Simulation summary

CuAgCdPbSe2Te2 [P1] by PET-MAD-S 1.6 (machine-learned potential) → volume 29.9 Å³ per atom
Y2CBrCl [P1] by PET-OMAD-S+D3(BJ) (machine-learned potential) → volume 21.2 Å³ per atom
Sc3BiO [Pm-3m] by MS1 → volume 18.4 Å³ per atom
ordered HfS0.4Se1.2Te0.4 [P3m1], ε_biax = +1.2% in the (0001) plane by rev-vdW-DF2 → volume 25.7 Å³ per atom
Ni3FeS4 [I-42m] by MACE-MPA-0 (machine-learned potential) → volume 16.0 Å³ per atom
ScSeF [C2/m] by rev-vdW-DF2 → volume 17.9 Å³ per atom
NpSb2 [Cmce] by PBEsol → volume 25.8 Å³ per atom
Bi2GaSbTe6 [Pm], Pm order with 30% unlike pairs by rVV10 → volume 33.9 Å³ per atom
Nb4Al3 [I4/mmm], ε_biax = +1.5% in the (001) plane by PET-OMat-S (machine-learned potential) → volume 18.0 Å³ per atom
ordered Sn0.25Ge0.75Se0.75Te0.25 [Amm2] by LDA → volume 23.7 Å³ per atom
MgCu2-type ScNi2, under 2.5 GPa by LDA → volume 12.5 Å³ per atom [measured: ScNi2 (Fd-3m) at ambient pressure: volume = 13.72 Å³/atom (diffraction)]
Hf2Fe7 [C2/m] by PBEsol → volume 12.9 Å³ per atom